Calculated properties

| Formula | Symmetry | Case | Method | Remark | Result | measured |
|---|---|---|---|---|---|---|
| KCu3O4 | P4/mmm | - | r²SCAN+U | - | shear modulus 32 GPa; Young's modulus 81 GPa | - |
| BiAsS3 | P21/c | - | r²SCAN+rVV10 | - | bulk modulus 24 GPa | - |
| CdI | P-3m1 | - | HSE06 | - | calculated least direct gap 2.55 eV | - |
| Re₃SiTa₂ | P6₃/mmc | - | r2SCAN | - | shear modulus 85 GPa; Young's modulus 234 GPa | - |
| Mg₂₇Sb₂₈Sr₁₄ | P3 | - | r2SCAN | - | formation energy -0.9 eV/atom | - |
| lithium iron(III) oxide (LiFeO₂) | P6₃mc | (0001) slab | r2SCAN | may be polar | surface energy 1.1 J/m2 | - |
| Ac₃N₁₁Si₆ | P-42₁m | - | r2SCAN | - | magnetic moment 0.0 μB/atom | - |
| tantalum pentoxide (Ta₂O₅) | Fm-3m | tantalum-site zirconium (Zr_Ta) | the study of a defect (r²SCAN, against HSE06's band edges) | - | dopant's formation energy in mid-gap 1.05 eV | - |
| C₄GeSi₃ | P6₃mc | - | DD-RSH-CAM with spin-orbit coupling | - | calculated band gap 3.4 eV | - |
| GaN₃Zr₃ | Pbcm | - | r2SCAN | - | density 6.56 g/cm³; cohesive energy 6.45 eV/atom; states at Fermi level 0.316 per eV per atom | - |
| Mg₂Se₈Ti₃ | P2₁3 | - | HSE06 | - | calculated least direct gap 1.18 eV | - |
| AlClSe₂TeTi | P-3m1 | - | r²SCAN+D4 | - | bulk modulus 25 GPa | - |
| Mo₂Te₃ | C2/m | - | rev-vdW-DF2 | - | density 7.77 g/cm³; energy above competing phases 140 meV/atom; states at Fermi level 0.62 per eV per atom | - |
| LuWN3 | C2/c | - | r2SCAN | - | binding energy of a hydrogen-like donor 129.5 meV; orbital radius of a hydrogen-like donor 3.9 Å; static permittivity that screens a point charge 14.6 | - |
| Au₂LaPt₃ | R3m | (11-20) slab | r2SCAN | - | surface energy 1.4 J/m2 | - |
| Y2ScTiGe2 | P42/mmc | - | r2SCAN | - | density 5.16 g/cm³; energy above competing phases 13 meV/atom; cohesive energy 4.94 eV/atom; states at Fermi level 0.60 per eV per atom | - |
| rubidium tetratitanate (Rb₂Ti₄O₉) | P6₃/m | - | r2SCAN | - | volume 16 Å³/atom | - |
| Ta4GaPb2 | I4/mmm | - | r2SCAN | - | density 13.26 g/cm³; energy above competing phases 230 meV/atom; cohesive energy 5.66 eV/atom; states at Fermi level 0.46 per eV per atom | - |
| L12 trititanium aluminide | - | - | r2SCAN | - | bulk modulus 109 GPa | Ti3Al (P63/mmc): bulk modulus 113 GPa |
| LaLi₃N₂ | I-42d | (101) slab | r2SCAN | perhaps lowered by a distortion | surface energy 0.4 J/m2 | - |
| CaMgS₂ | Fd-3m | - | r²SCAN+rVV10, without spin-orbit coupling, averaged at 300 K, over all directions | - | mean hole mass 1.10 mₑ | - |
| CaCoSi₂ | Cmcm | - | r2SCAN | - | calculated band gap 0.0 eV | - |
| Al₅BiLa₁₂Mg₃Se₂₇ | P3 | - | r2SCAN | - | formation energy -1.9 eV/atom | - |
| Ga₄W | Im-3m | (310) slab | r2SCAN | - | surface energy 1.6 J/m2 | - |
| MgRhSn₂ | C2/m | - | r2SCAN | - | magnetic moment 0.0 μB/atom | - |
| Al₇Mn₃SnTe₁₆Tl | P1 | - | HSE06 | - | magnetic moment 0.5 μB/atom | - |
| Ca₂Li₂MgSn₂Te₆ | R3m | - | r2SCAN | - | bulk modulus 40 GPa | - |
| O₁₂Rh₂W₃ | Cmm2 | - | r2SCAN | - | magnetic moment 0.0 μB/atom | - |
| Be₂CdSe₃ | Fdd2 | (010) slab | r²SCAN+rVV10 | - | semilocal electron affinity 3.08 eV; semilocal ionisation energy 5.98 eV | - |
| As₁₂MoSb₁₁Te₃₆ | Pm | - | r²SCAN+rVV10 | - | bulk modulus 26 GPa | - |
| CuTh2Nb3O12 | C2/c | - | r2SCAN | - | calculated band gap 1.4 eV | - |
| Ba₃Ga₄O₉ | P-1 | interstitial copper atom (Cuᵢ) | r²SCAN, against HSE06's band edges | - | defect's donor level, below the conduction-band bottom 0.23 eV; defect's deepest level, from the nearer band edge 0.80 eV; defect's acceptor level, above the valence-band top 4.45 eV | - |